Simulation summary

CuZnCr4O8 (No. 216) | PBE+U | unit-cell parameter a 8.472 Å
LuScO3 (No. 160), uniaxial strain ε = -1.5% along [0001] | GGA-PBEsol | unit-cell parameter a 3.490 Å | c-axis length 18.07 Å | theoretical density 7.004 g cm⁻³ | ⟨dNN⟩ 2.063 Å | shortest center-to-vertex distance in the O coordination polyhedron 2.022 Å | distance from O to its farthest first-shell neighbor 2.303 Å
ordered InP0.75As0.25 (No. 160) | GGA-PBEsol | unit-cell parameter a 4.194 Å | c-axis length 41.10 Å | theoretical density 4.990 g cm⁻³ | ⟨dNN⟩ 2.555 Å | shortest center-to-vertex distance in the As coordination polyhedron 2.599 Å | distance from As to its farthest first-shell neighbor 2.629 Å
FeCuO4 (No. 38) | rev-vdW-DF2 | unit-cell parameter a 3.884 Å | lattice parameter b 2.817 Å | c-axis length 10.68 Å | theoretical density 5.213 g cm⁻³ | ⟨dNN⟩ 1.876 Å
VMo4Si10 (No. 139), uniaxial strain ε = -1.6% along [001] | GGA-PBEsol | unit-cell parameter a 3.185 Å | c-axis length 38.47 Å | theoretical density 6.088 g cm⁻³ | ⟨dNN⟩ 2.542 Å | shortest center-to-vertex distance in the V coordination polyhedron 2.510 Å | distance from V to its farthest first-shell neighbor 2.562 Å
ordered Sn0.25Ge0.25Si0.5O2 (No. 5) | GGA-PBE | unit-cell parameter a 7.288 Å | lattice parameter b 7.267 Å | c-axis length 7.357 Å | theoretical density 3.201 g cm⁻³ | ⟨dNN⟩ 1.674 Å | lattice parameter β (conventional cell) 90.03 degrees
PbTiO3 (I4/mcm) | GGA-PBE | unit-cell parameter a 5.606 Å | c-axis length 7.953 Å | theoretical density 8.054 g cm⁻³ | ⟨dNN⟩ 2.132 Å | shortest center-to-vertex distance in the O coordination polyhedron 1.987 Å | distance from O to its farthest first-shell neighbor 1.988 Å [measured: PbTiO3 (tetragonal, P4mm): density 7.94 g/cm³ (calculated from crystal structure)]
Mn4GaP8 (I41/a) | GGA-PBE | unit-cell parameter a 12.48 Å | c-axis length 4.945 Å
In3Al2GaS6, sheet | GGA-PBEsol | unit-cell parameter a 6.386 Å | ⟨dNN⟩ 2.411 Å | vertical distance between the top and bottom atoms 4.941 Å
Lu4FeGe8 (No. 25) | GGA-PBE | unit-cell parameter a 3.977 Å | lattice parameter b 4.090 Å | c-axis length 15.54 Å
LaScAl2O6 (No. 44), at 3 gigapascals | GGA-PBEsol | unit-cell parameter a 5.264 Å | lattice parameter b 7.357 Å | c-axis length 5.196 Å | theoretical density 5.509 g cm⁻³ | ⟨dNN⟩ 1.948 Å | shortest center-to-vertex distance in the O coordination polyhedron 1.863 Å
ordered In0.5Ga0.5P0.5Sb0.5 (No. 160) | GGA-PBE | unit-cell parameter a 4.303 Å | c-axis length 21.06 Å | theoretical density 4.976 g cm⁻³ | ⟨dNN⟩ 2.512 Å
Rh5B4 (No. 194) | GGA-PBEsol | unit-cell parameter a 3.314 Å | c-axis length 20.09 Å | theoretical density 9.696 g cm⁻³ | ⟨dNN⟩ 2.119 Å | shortest center-to-vertex distance in the Rh coordination polyhedron 2.068 Å | distance from Rh to its farthest first-shell neighbor 2.274 Å [measured: a = 3.306, c = 20.394 Å (diffraction), density 9.6 g/cm³ (hexagonal, theoretical density from lattice)]
V7MnO12F4 (No. 38) | PBE+U | unit-cell parameter a 12.19 Å | lattice parameter b 6.347 Å | c-axis length 7.015 Å
HfZr6CN6 (No. 8), biaxially strained by -1.5% in the (100) plane | LDA | unit-cell parameter a 10.26 Å | lattice parameter b 4.465 Å | c-axis length 7.072 Å | theoretical density 8.521 g cm⁻³ | ⟨dNN⟩ 2.229 Å | shortest center-to-vertex distance in the Hf coordination polyhedron 2.211 Å
TaNbRu2Co2 (Imm2) | r²SCAN | unit-cell parameter a 4.809 Å | lattice parameter b 5.008 Å | c-axis length 6.929 Å | theoretical density 11.82 g cm⁻³ | ⟨dNN⟩ 2.559 Å | shortest center-to-vertex distance in the Ta coordination polyhedron 2.817 Å
Ta2W2HfC5 (No. 5), at 8 gigapascals | GGA-PBEsol | unit-cell parameter a 6.406 Å | lattice parameter b 5.157 Å | c-axis length 6.595 Å | theoretical density 14.76 g cm⁻³ | ⟨dNN⟩ 2.166 Å | average nearest-neighbor distance at the 6-coordinate Hf site 2.259 Å
ordered Mg0.2Zn0.8O (No. 160) | GGA-PBEsol | unit-cell parameter a 3.223 Å | c-axis length 39.32 Å | theoretical density 5.153 g cm⁻³ | ⟨dNN⟩ 1.969 Å
Zn2GaSi (Fm-3m), at 4 GPa | GGA-PBE | unit-cell parameter a 6.332 Å | theoretical density 5.979 g cm⁻³ | ⟨dNN⟩ 2.742 Å | shortest center-to-vertex distance in the Zn coordination polyhedron 2.742 Å | distance from Zn to its farthest first-shell neighbor 2.742 Å | relative volume change -5.388 %
ordered Mg0.25Zn0.75S (No. 156) | GGA-PBEsol | unit-cell parameter a 3.832 Å | c-axis length 12.60 Å | theoretical density 3.614 g cm⁻³ | ⟨dNN⟩ 2.334 Å | shortest center-to-vertex distance in the S coordination polyhedron 2.318 Å | distance from S to its farthest first-shell neighbor 2.454 Å
NbWSi4 (No. 12), uniaxial strain ε = -0.75% along [010] | GGA-PBE | unit-cell parameter a 8.681 Å | lattice parameter b 3.230 Å | c-axis length 6.539 Å | theoretical density 7.603 g cm⁻³ | ⟨dNN⟩ 2.647 Å | shortest center-to-vertex distance in the W coordination polyhedron 2.644 Å
Al3B5Sb8 (No. 156) | PBE+D3(BJ) | unit-cell parameter a 3.698 Å | c-axis length 27.46 Å | theoretical density 5.665 g cm⁻³ | ⟨dNN⟩ 2.262 Å
2H-ZnS, biaxially strained by -1.2% in the (0001) plane | GGA-PBE | unit-cell parameter a 3.800 Å | c-axis length 6.351 Å | theoretical density 4.074 g cm⁻³ | ⟨dNN⟩ 2.342 Å | shortest center-to-vertex distance in the Zn coordination polyhedron 2.342 Å | distance from Zn to its farthest first-shell neighbor 2.357 Å [measured: unstrained ZnS (wurtzite 2H, P63mc): density 4.089 g/cm³ (X-ray density); unstrained ZnS (wurtzite, P63mc): a = 3.822, c = 6.26 Å (300 K)]
cubic SrRuO3 (No. 221) | GGA-PBEsol | unit-cell parameter a 3.911 Å | theoretical density 6.569 g cm⁻³ | ⟨dNN⟩ 2.118 Å | shortest center-to-vertex distance in the O coordination polyhedron 1.956 Å | distance from O to its farthest first-shell neighbor 1.956 Å [measured: SrRuO3 (orthorhombic, Pnma): density 6.484 g/cm³]